First-principles data

DFT (r2SCAN) gives LaV2Cu2 [Pmmm] a density of 6.63 g/cm³, an energy above competing phases of 108 meV/atom, a cohesive energy of 4.22 eV/atom and a states at Fermi level of 0.76 per eV per atom.
DFT (r2SCAN) predicts that BiPO4 (bismuth orthophosphate) [Cmcm] has an energy of formation of -2.0 eV per atom. Measurements on BiPO4 (monoclinic, P21/c) find a formation enthalpy of -1173 kJ/mol, or -2.026 eV/atom.
r²SCAN+U gives Ba2Ni2O5 [R-3m] a largest atomic moment of 1.73 μB, a magnetisation of 0.00 T and a lead of parallel spins over the best other order of -334 meV per magnetic atom.
DFT (r2SCAN) predicts that Ca3TiOS4 [Cmcm] has a net moment of 0.0 μB per atom.
DFT-PBEsol gives TiTaNb3Te2Se6(0001) [P63/mmc] a surface energy of 0.7 J/m².
DFT (r2SCAN) gives Mg3(BO3)2 (trimagnesium diborate) [R-3c] a density of 3.12 g/cm³, an energy above competing phases of 172 meV/atom and a cohesive energy of 5.85 eV/atom. In experiments on Mg3(BO3)2 (kotoite, Pnnm), the density is 3.1 g/cm³.
hybrid DFT (HSE06) gives Na2CoAlO4 [P2/m] a calculated band gap of 4.3 eV.
r²SCAN+rVV10 gives La2SnO5 [P-1] a calculated least direct gap of 3.92 eV.
r²SCAN+U gives FeAlO3 [C2/m] a volume of 10 Å³ per atom. Experiment gives FeAlO3 (Pna21) a volume of 9.85 Å³/atom (298 K, diffraction).
DFT (r2SCAN) predicts that FePt2Cu [P4/mmm] has a shear modulus of 87 GPa and a Young's modulus of 232 GPa.
DFT (r2SCAN) gives Ti5W3In2 [P4/mmm] (remark: the magnetic order is undecided) a largest atomic moment of 0.14 μB, a magnetisation of 0.02 T, a size of the spin polarisation at Fermi level of 0.00 % and a lead of parallel spins over the best other order of 3 meV per magnetic atom.
DFT (r2SCAN) predicts that MnCu2 [Pbcm] has a largest atomic moment of 3.68 μB, a magnetisation of 0.00 T, a size of the spin polarisation at Fermi level of 0.00 % and a lead of parallel spins over the best other order of -269 meV per magnetic atom.
PBEsol+DMFT at 600 K with a fixed double counting, paramagnetic gives Fe5Pd [P-3m1] (double counting: fixed, bands: pbesol, kelvin: 600) a paramagnet's gap by DMFT of 0.0 eV, a paramagnet's largest lasting local moment along one axis by DMFT of 2.39 μB and a largest instantaneous local moment along one axis by DMFT of 2.68 μB.
r²SCAN+rVV10 gives MgSn3As2Br2 [P-3m1] a density of 5.47 g/cm³, an energy above competing phases of 30 meV/atom, a cohesive energy of 3.32 eV/atom and a states at Fermi level of 0.19 per eV per atom.
r²SCAN+rVV10 gives Zn4P2S(106) [P43212] a surface energy of 0.8 J/m².
r²SCAN+U predicts that La3TiO6 [P1] has an energy of formation of -3.6 eV per atom.